DFT results

formula	space group	system	functional	remark	result	experiment
Ta4Ru5Zn	P4/mmm	-	r2SCAN+SOC	doubtful	electronic density of states near the Fermi level (within about 0.2 eV) 0.784 states/eV per atom	-
GeSbTe$_{3}$	-	S-on-Te substitution (S$_{Te}$) (next to 1 Ge and 2 Sb) in a sheet, 16.7% S	hybrid DFT (HSE06)	doubtful	work function 5.38 eV	-
WAl	-	thin film exposing the (001) face, about 12 Å thick ({100} on the underlying cubic axes)	hybrid DFT (HSE06)	doubtful	work function 3.45 eV	-
W$_{3}$Al	Pm-3n	Zn-on-Al substitution (Zn$_{Al}$), 1 in 8	DFT (r2SCAN)	-	cell parameter a 4.975 angstrom; avg. dopant–NN distance (12 neighbors) 2.777 angstrom; ΔV$_{atom}$/V$_{atom}$ -0.154 %	-
Ca$_{2}$Mg$_{2}$Cu	-	thin film exposing the (11-20) face, about 8 Å thick (on the ordered crystal's own axes), with Li for the outermost Ca	hybrid DFT (HSE06)	-	work function 3.41 eV	-
CsHg	P-1	Zn-on-Hg substitution (Zn$_{Hg}$) (9-fold site), 1 in 16	DFT (r2SCAN)	-	cell parameter a 7.278 angstrom; lattice parameter b 7.600 angstrom; c 7.675 angstrom; avg. dopant–NN distance (2 neighbors) 2.751 angstrom; ΔV$_{atom}$/V$_{atom}$ -0.398 %	-
hexagonal InGaO$_{3}$	P6$_{3}$/mmc	Ru-on-In substitution (Ru$_{In}$), 1 in 6	hybrid DFT (HSE06)	doubtful: the moment doesn't fit the electron count, so bands are partly filled on this k-mesh	theoretical largest spacing between adjacent energy levels near the Fermi level 0.910 eV; theoretical HOMO-LUMO gap 0.000 eV; net μ$_{spin}$ per cell 1.5 μB; largest local magnetic moment (spin contribution) 0.944 μB	undoped InGaO3 (β-Ga2O3 type, C2/m): band gap 3.3 eV (approximate)
In$_{3}$Ga$_{3}$P$_{4}$Sb$_{2}$	Pmm2	S-on-P substitution (S$_{P}$) (site 4 of 4), 1 in 8	DFT (r2SCAN)	-	cell parameter a 4.183 angstrom; lattice parameter b 4.228 angstrom; c 17.63 angstrom; avg. dopant–NN distance (4 neighbors) 2.567 angstrom; ΔV$_{atom}$/V$_{atom}$ 1.140 %	-
(100) CaScSe$_{2}$ surface	P4/nmm	6.0 Å film	hybrid DFT (HSE06)	-	electronic density of states near the Fermi level (within about 0.2 eV) 0.385 states/eV per atom	-
(110) Pd$_{3}$Zn$_{2}$O$_{8}$ surface	C2/m	10.0 Å film	hybrid DFT (HSE06)	-	theoretical band gap 1.66 eV	-
AgAlSe$_{2}$	Pna2$_{1}$	-	hybrid DFT (HSE06)	-	theoretical band gap 2.43 eV	AgAlSe2 (I-42d): band gap 2.7 eV (powder, diffuse reflectance)
(100) RbNaSe surface	P4/nmm	4.8 Å film	PBEsol+D3(BJ)	-	ionization energy 2.80 eV	-
(001) Au$_{5}$Cu$_{2}$ surface	C2/c	10.8 Å film	hybrid DFT (HSE06)	doubtful: the cells may differ in a second way, such as a distortion that only some of them made, so their differences needn't come from the stated change	electronic density of states near the Fermi level (within about 0.2 eV) 0.208 states/eV per atom	-
Sr$_{3}$Pt	P312	-	r2SCAN+SOC	-	electronic density of states near the Fermi level (within about 0.4 eV) 0.608 states/eV per atom	-
(010) PdAuBi$_{4}$ surface	P2$_{1}$/c	10.2 Å film	hybrid DFT (HSE06)	-	work function 4.09 eV	-
Mg$_{6}$S$_{5}$Se	C2/m	As-on-Se substitution (As$_{Se}$), 1 in 6	WC	doubtful: it includes the strain energy of another functional's geometry	substitution energy E$_{sub}$ 2.95 eV	-